Q: What does PET-OMat-S (machine-learned potential) give for PtAgCu2 (P2/m)?
A: The volume is 14.4 Å³ per atom.

Q: What does PBEsol+DMFT give for Mn3ZnO4 (P-43m) (remark: not the ground state)?
A: The largest long-lived d-shell local moment in the paramagnetic state is 4.818 μB and the highest instantaneous on-site magnetic moment of the d electrons is 4.837 μB.

Q: What does Stillinger-Weber (force field) give for Hg2Cd2S3Se (Pmm2)?
A: The bulk modulus is 61 GPa.

Task: estimate the hybrid DFT (HSE06) result for Mn2CoFe3 (P4/mmm) (remark: doubtful: the cell isn't fully relaxed).
Answer: net magnetization 3.18 Bohr magnetons per atom

Experiment gives InAs (F-43m) a highest zone-centre phonon of 217 cm⁻¹ (at room temperature, by Raman scattering).
Q: What does MACE-MPA-0 (machine-learned potential) give for InAs (I4/m) (remark: without LO-TO splitting)?
A: The highest phonon wavenumber at q = 0 (without LO–TO splitting) is 138 1/cm.

Task: estimate the HSE06+D3(BJ) result for Ti3Zr3Te4 (Amm2) (remark: doubtful).
Answer: density of states within about 0.2 eV of the Fermi energy 0.300 states/eV per atom

In the lab, unstrained ZnO (P63mc) shows a highest zone-centre phonon of 551.7 cm⁻¹ (single crystal, 10 K, inelastic neutron scattering).
Task: estimate the DFT (PBEsol) result for ZnO (P3m1) (+2.4% biaxial strain in the (0001) plane) (remark: without LO-TO splitting).
Answer: highest phonon wavenumber at q = 0 (without LO–TO splitting) 520 1/cm

Task: estimate the PBEsol+D3(BJ) result for Cd4PbSe5 (Imm2).
Answer: volume 29.8 Å³ per atom

Task: estimate the r2SCAN+D3(BJ) result for Ac2SeSBr2 (P-4m2) (+0.5% biaxial strain in the (001) plane).
Answer: εs 11.9

Task: estimate the DFT (r2SCAN) result for AlHg2AuS4 (I-42m).
Answer: volume 23.3 Å³ per atom

Task: estimate the GFN1-xTB (tight binding) result for In3Al3NP5 (P3m1) (at 1.5 GPa) (remark: without LO-TO splitting).
Answer: highest phonon wavenumber at q = 0 (without LO–TO splitting) 445 1/cm

Task: estimate the DFT (PBEsol) result for TiMo6Ga (Amm2).
Answer: volume 15.2 Å³ per atom

Q: What does PET-OMat-S (machine-learned potential) give for Ga4AsSb3 (P3m1)?
A: The lowest zone-center optical phonon frequency (negative if imaginary) is 35.98 1/cm.

Q: What does DFT (PBEsol) give for ZnTiN2 (I-42d)?
A: The reciprocal of the direction-averaged inverse hole effective mass is 0.926 m_e, the Voigt–Reuss–Hill shear modulus is 57.93 GPa, the Hill-averaged Young's modulus is 156.2 GPa, the stiffness matrix element C11 is 218.8 GPa and the stiffness matrix element C12 is 140.3 GPa.

Task: estimate the AM05 result for HgMgS2 (Pmc21).
Answer: reciprocal of the direction-averaged inverse hole effective mass 0.492 m_e

Q: What does MS-PBEl give for AgCd2Y3 (P4/mmm)?
A: The enthalpy of formation is -0.43 eV/atom.